Computed values

compound & symmetry & theory & result & measured \\
\hline
Tl$_{2}$MoO$_{6}$ & Aea2, no. 41 & HSE & calculated direct gap E$_{g}$^dir 1.40 eV & - \\
chalcopyrite zinc silicon diarsenide & - & HSE & calculated direct gap E$_{g}$^dir 1.79 eV; calculated fundamental gap including spin–orbit effects 1.72 eV; volumetric mass density 4.66 g/cm3; formation energy ΔE$_{cp}$ relative to the most competing phases -92 meV atom⁻¹ & smallest direct gap 2.13 eV (chalcopyrite, 298 K), band gap 1.75 eV, density 4.7 g/cm³ (chalcopyrite) \\
CaUO4 & R-3m & HSE & calculated direct gap E$_{g}$^dir 4.22 eV; volumetric mass density 7.52 g/cm3; formation energy ΔE$_{cp}$ relative to the most competing phases -69 meV atom⁻¹ & density 7.45 g/cm³ \\
Ag$_{2}$HfS$_{3}$ & P31m, no. 157 & HSE & calculated direct gap E$_{g}$^dir 2.26 eV; calculated fundamental gap including spin–orbit effects 1.92 eV & - \\
ZnTeO$_{4}$ & P2$_{1}$/c, no. 14 & HSE & calculated direct gap E$_{g}$^dir 2.70 eV; calculated fundamental gap including spin–orbit effects 2.71 eV; volumetric mass density 6.29 g/cm3; formation energy ΔE$_{cp}$ relative to the most competing phases -19 meV atom⁻¹ & - \\
Al$_{12}$C$_{3}$N$_{8}$ & R3m, no. 160 & HSE & calculated direct gap E$_{g}$^dir 1.78 eV & - \\
forsterite (dimagnesium silicate) & - & HSE & calculated direct gap E$_{g}$^dir 6.78 eV & band gap 7.8 eV (forsterite) \\
molybdenum sulfoselenide (MoSeS) & Cm, no. 8 & HSE & calculated direct gap E$_{g}$^dir 1.96 eV; calculated fundamental gap including spin–orbit effects 1.54 eV & MoSeS (Janus 1H monolayer, P3m1): optical gap 1.75 eV (monolayer, 77 K, photoluminescence) \\
KSr$_{4}$GdYAl(BO$_{3}$)$_{6}$ & P1, no. 1 & HSE & calculated direct gap E$_{g}$^dir 6.74 eV & - \\
ScHf6N9 & C2/m & r²SCAN & calculated direct gap E$_{g}$^dir 0.78 eV & - \\
potassium bismuthate (KBiO$_{3}$) & R-3c, no. 167 & HSE & calculated direct gap E$_{g}$^dir 2.74 eV; calculated fundamental gap including spin–orbit effects 2.69 eV & KBiO3 (phase not stated): band gap 2.04 eV \\
MgZn$_{2}$TeSe$_{2}$ & Cmc2$_{1}$, no. 36 & HSE & calculated direct gap E$_{g}$^dir 2.82 eV; calculated fundamental gap including spin–orbit effects 2.62 eV & - \\
NaLaCuWO6 & P21/m & HSE & calculated direct gap E$_{g}$^dir 3.72 eV; volumetric mass density 6.90 g/cm3 & - \\
K$_{2}$Zn$_{6}$O$_{7}$ & P4$_{2}$/mnm, no. 136 & HSE & calculated direct gap E$_{g}$^dir 2.57 eV & - \\
Rb$_{2}$MgSiS$_{4}$ & I-42m, no. 121 & HSE & calculated direct gap E$_{g}$^dir 4.89 eV & - \\
wakefieldite (yttrium vanadate) & - & HSE & calculated direct gap E$_{g}$^dir 4.59 eV; volumetric mass density 4.26 g/cm3; formation energy ΔE$_{cp}$ relative to the most competing phases -201 meV atom⁻¹ & band gap 3.7 eV (host lattice of activated phosphor), density 4.22 g/cm³ (298 K) \\